Formula  Symmetry  Case  Method  Remark  Result  measured
ZrSiC2  R3m  +4.5% biaxial strain in the (0001) plane  PBE  -  volume per atom 14.3 Å^3/atom  -
Sc2TaVO8  I-4, #82  -1% isotropic strain within the (001) plane  PBEsol  -  volume per atom 10.4 Å^3/atom  -
orthorhombic CsAgCl2  -  -  PBE  -  lattice parameter a 4.472 Å; cell parameter along the b axis 19.51 Å; lattice parameter c 5.777 Å; volumetric mass density 4.107 g cm⁻³; average nearest-neighbor distance 2.817 Å  a = 4.374, b = 19.199, c = 5.685 Å (diffraction, on the paper's own axes)
ordered GeTe0.25Se0.75  R3m, #160  -  PET-OMAD-S (machine-learned potential)  without LO-TO splitting  top zone-centre optical mode 156 cm⁻¹  -